DFT results

Within PBEsol, hexagonal Mg$_{2}$RhAl$_{3}$(10$\bar{1}$0) (P6$_{3}$/mmc, hexagonal) (film 9.1 angstroms in thickness) is found to have a work function of 3.92 eV.
The (010) surface of Hf2TiCrC4 (C2/m) (7.8 Å film) was studied in HSE06, where its density of states within about 0.2 eV of the Fermi level equals 0.099 states/eV per atom, its spin polarisation near the Fermi level equals -32.98 % and its largest spin moment on one atom equals 2.088 μB.
Within CAM-B3LYP, orthorhombic NiTi$_{2}$O$_{5}$ (Cmcm, orthorhombic) is found to have a calculated widest gap near the Fermi level of 6.318 eV, a calculated gap between filled and empty levels of 6.318 eV and a largest spin moment on one atom of 1.726 μB.
The (11-20) surface of CdZn4S2Te3 (R3m) (6.2 Å film) was studied in HISS+SOC, where its ionization potential equals 6.17 eV.
Within HSE06, the (100) surface of Li2SrGeS4 (I-42m) (13.0 Å film) is found to have a calculated smallest direct gap of 3.424 eV. Experiment gives bulk Li2SrGeS4 (I-42m) an optical gap of 3.75 eV (at an unstated temperature, from the absorption edge).
A Mn atom occupying a Sn lattice site in chalcopyrite zinc tin arsenide (substituted fraction x = 1/10) was studied in HSE06 (remark: doubtful), where its calculated widest gap near the Fermi level equals 0.530 eV. As measured, undoped ZnSnAs2 (I-42d) has a band gap of 0.73 eV.
Ta7Cr6 (R-3m) was studied in r2SCAN, where its volume equals 15.1 Å³ per atom.
Within vdW-DF3-opt1, triclinic ZnCdSn$_{2}$As$_{4}$ (P1, triclinic) is found to have a calculated band gap of 0.00 eV.